formula	symmetry	system	expt.	method	volume per atom [A^3/atom]
NOSb	Cc, no. 9	+1% biaxial strain parallel to (001)	-	HSE06	21
Sc3As2S	P-3m1	+3.6% biaxial strain in the (0001) plane	-	HSE12	20
Bi2GeIn4S	I-42m, no. 121	-	-	HSE06	33
Co2NiRuSi8	P4/mmm, no. 123	+2% biaxial strain parallel to (001)	-	r²SCAN	13
BeSe2Zn	Pmn2_1, no. 31	-	-	PET-OMat-S (machine-learned potential)	20
Ir6SiGe	I-42m	+1.5% uniaxial strain along [001]	-	r²SCAN	14
Ni6SbTa	Cmmm, no. 65	-	-	PBEsol	12
Ta2Nb2GeSi	P4mm	-	-	r²SCAN-L	17
ordered LaIn0.5Al0.5	Fm-3m, no. 225	-	-	SevenNet-0 (machine-learned potential)	29
CSiSn	P-3m1, no. 164	+1.5% [1-100] uniaxial strain	-	r²SCAN	18
Cu2MoRu4W	Amm2, no. 38	-	-	PET-OMAD-S (machine-learned potential)	13
AsCNbTi	P6_3mc, no. 186	-	-	PET-MAD-S 1.6 (machine-learned potential)	14
Sc2TeSe3	P1	-3% biaxial strain in the (010) plane	-	PET-OMat-S (machine-learned potential)	26
AgLuZn	P-62m, no. 189	-	-	HSE06	20
CdO	Fm-3m, no. 225	-	volume 12.95 Å³/atom (diffraction)	PBEsol+D3(BJ)	13
Al3As2N	Imm2, no. 44	-	-	PET-MAD-S 1.6 (machine-learned potential)	18
wurtzite MgTe	P6_3mc, no. 186	-	volume 32.42 Å³/atom (diffraction)	r²SCAN	34
Nb3ScZr2	P-62m, no. 189	-	-	r²SCAN+SOC	21
O6PbSnSr2	P2_1/c, no. 14	-	-	HSE06	14
CH2N4	P1, no. 1	external pressure of 4 GPa	-	rVV10	9
AgCuSb	F-43m, no. 216	-	-	PET-OMAD-S (machine-learned potential)	20
PtSi2Zr2	P4/mbm, no. 127	-	-	rSCAN	17
AlBi3Ga3InSb2	P1, no. 1	-	-	HSE06	32
SnPbBe2SeTe3	Pm	-	-	r²SCAN	28
Br4I2Na2Pt	P-1, no. 2	-	-	HSE06+D3(BJ)	29
Cs2FrO4Ta	I-42m, no. 121	-	-	PBEsol	26
Ag2CsF6Rh	R-3, no. 148	-	-	rev-vdW-DF2	18
NbNi4	I4/m, no. 87	-	-	HSE06	12
Be2N3P	Cmc2_1, no. 36	-	-	LDA	8
Cs2LiAlCl6	Fm-3m	+1.5% biaxial strain in the (111) plane	-	PET-OMAD-S+D3(BJ) (machine-learned potential)	24
stannite Cu2GeHgS4	-	-	volume 19.84 Å³/atom (diffraction)	PBEsol	19
CdBiS2Br	C2/m	-	volume 24.94 Å³/atom (293 K, diffraction)	r²SCAN	25